Ra$_2$AcTaO$_6$ [No. 12] was studied in r²SCANh, where its calculated E$_g$ (direct) equals 4.96 eV, its theoretical density equals 9.20 g/cm^3 and its energy above the lowest-energy combination of other phases equals -17 meV atom⁻¹. Within r²SCAN+U+rVV10, Rb$_2$FeI$_4$ [No. 2] is found to have a theoretical density of 4.06 g/cm^3 and an energy above the lowest-energy combination of other phases of -11 meV atom⁻¹. NaBaTa$_2$O$_6$ [No. 123] was studied in r²SCAN, where its magnetization M equals 0.00 μB per atom. As measured, Lu2Si2O7 (C2/m) has a Young's modulus of 178 GPa. Within r²SCAN, beta-Lu$_2$Si$_2$O$_7$ is found to have a shear modulus μ of 70 GPa and a modulus of elasticity in tension of 184 GPa. Experiment gives SiO2 (P42/mnm) an optical gap of 8.75 eV (single crystal, 290 K, optical absorption threshold). Within HSE, SiO$_2$ [No. 199] is found to have a calculated E$_g$ (direct) of 7.65 eV. Within r²SCAN, KCuMoS$_4$ [No. 82] is found to have a magnetization M of 0.00 μB per atom. Within r²SCAN, Cr(SO$_4$)(OH) [No. 15] is found to have a cell volume per atom of 10.3 Å³ per atom. MnVWO6 [P42nm] was studied in r²SCAN+U, where its theoretical density equals 6.56 g/cm^3 and its energy above the lowest-energy combination of other phases equals 53 meV atom⁻¹. ZnPdF$_6$ [No. 148] was studied in r²SCAN, where its shear modulus μ equals 30 GPa and its modulus of elasticity in tension equals 72 GPa. Within GGA-PBE, Fe$_3$Co$_2$ [No. 62] is found to have an E$_{form}$ of -0.05 eV atom⁻¹. SrLaMnO$_4$ [No. 107] (double counting: following, kelvin: 600) was studied in PBEsol+DMFT at 600 K, where its share of the density of states projected onto magnetic ions at the poorer edge of that gap equals 61 %. V7O15 [P1] was studied in HSE, where its highest magnetic moment on any atom equals 1.47 μB, its magnetization equals 0.11 T and its energy gain of the FM state over the most stable alternative spin configuration equals -6 meV per magnetic atom. MnCrWO$_6$ [No. 7] was studied in r²SCAN+U, where its theoretical density equals 6.75 g/cm^3 and its energy above the lowest-energy combination of other phases equals 23 meV atom⁻¹. RaBaZrPoO$_6$ [No. 146] was studied in HSE, where its calculated E$_g$ (direct) equals 3.91 eV, its theoretical density equals 7.88 g/cm^3 and its energy above the lowest-energy combination of other phases equals 27 meV atom⁻¹. Within r²SCAN+U+rVV10, HgMnWBr$_7$ [No. 12] is found to have a highest magnetic moment on any atom of 4.53 μB, a magnetization of 0.19 T and an energy gain of the FM state over the most stable alternative spin configuration of -114 meV per magnetic atom. KCr$_2$Te$_2$ [No. 139] was studied in GGA-PBE, where its highest magnetic moment on any atom equals 3.28 μB, its magnetization equals 0.00 T, its magnitude of the spin polarisation of the Fermi-level density of states equals 0.0 % and its energy gain of the FM state over the most stable alternative spin configuration equals -436.4 meV per magnetic atom. Ag$_2$TiBr$_6$ [No. 5] was studied in HSE, where its calculated band gap equals 1.93 eV. KAlSi$_3$O$_8$ [No. 143] (compare: structure) was studied in RPBE against the same structure, where its ΔE (RPBE) relative to the lower-lying structure in the trial report equals 17 meV atom⁻¹. BaNd2NiO5 [Immm] was studied in r²SCAN+rVV10, where its bulk modulus B$_0$ equals 137 GPa. La$_2$NiPdO$_6$ [No. 14] was studied in r²SCAN, where its magnetization M equals 0.00 μB per atom. Within GGA-PBE, BaLu$_3$O$_4$N [No. 36] is found to have a cell volume per atom of 15.0 Å³ per atom. Within HSE, Ba$_2$CaF$_6$ [No. 225] is found to have a cell volume per atom of 16.7 Å³ per atom. Within r²SCAN+U, Ba$_2$CoUO$_6$ [No. 225] is found to have a calculated band gap of 1.78 eV. Within r²SCAN+rVV10, PbYCl$_5$ [No. 14] is found to have a cell volume per atom of 25.0 Å³ per atom.